First-principles data

We ran DFT-r2SCAN on Mn2Co2NiGeSb (space group Pmn2_1) and found that its density is 8.29 g/cm³, its energy above competing phases is 56 meV/atom, its cohesive energy is 4.12 eV/atom and its states at Fermi level is 0.36 per eV per atom.
When RbBiSiO5 (space group Pna2_1) is calculated with DFT-r2SCAN, the shear modulus is 48 GPa and the Young's modulus is 119 GPa.
We ran DFT-HSE06 on Mn2Cr(BO3)3 (space group C2/c) and found that its calculated least direct gap is 2.28 eV, its density is 4.21 g/cm³ and its energy above competing phases is 17 meV/atom.
We ran DD-RSH-CAM with spin-orbit coupling on Y2(CN2)3 (space group C2/m) and found that its calculated band gap is 4.54 eV.
We ran DFT-r2SCAN on cubic hafnium molybdate (space group P2_13) and found that its calculated band gap is 3.97 eV.
When PdPt4SiSb (space group P4/mmm) is calculated with DFT-r2SCAN, the density is 15.36 g/cm³, the cohesive energy is 5.36 eV/atom and the states at Fermi level is 0.34 per eV per atom.
We ran RPBE on the (011) surface of Pd3As (space group Pnma) and found that its adsorption energy of H by RPBE is -0.17 eV.
When PtGa (space group Pnma) is calculated with DFT-r2SCAN, the energy of formation is -0.71 eV/atom. When PtGa (P213) is measured, the formation enthalpy is -115 kJ/mol (give or take 0.024, by direct synthesis calorimetry).
When Pb15NiS32 (space group C2) is calculated with DFT-HSE06, the net moment is 0.00 μB/atom.
When Mg4InPTe4 (space group Cmc2_1) is calculated with derived from a search for surface states (r2SCAN) (remark: may differ on a face or cut of like energy), the share of the crystal's semilocal gap that the face keeps is 100 %.
We ran DFT-r2SCAN on CaSe (space group P63/mmc) and found that its energy of formation is -2.25 eV/atom. In experiments on CaSe (Fm-3m), the formation enthalpy is -368.2 kJ/mol (single crystal, 298 K).
We ran DFT-r2SCAN on La23TcO25(O2)11F (space group Pm) (remark: the magnetic order is undecided) and found that its largest atomic moment is 1.56 μB, its magnetisation is 0.03 T and its lead of parallel spins over the best other order is 0.0 meV per magnetic atom.
When Zr6Sn3C4 (space group P63/mmc) is calculated with DFT-r2SCAN, the net moment is 0.00 μB/atom.
When Nb3SiSe6 (space group Pnma) is calculated with r2SCAN+rVV10, the calculated band gap is 0.00 eV.
When a Cu interstitial defect (Cu_i) in Cd14SnTe16 (space group P-42m) is calculated with r2SCAN+rVV10, the volume that one added Cu atom takes up is 13.5 Å³ and the change of the cell's net moment with one Cu atom added is 0.00 μB.
When the (112) surface of SrNiIn4 (space group Cmcm) (no spin) is calculated with DFT-r2SCAN, the work function is 3.73 eV.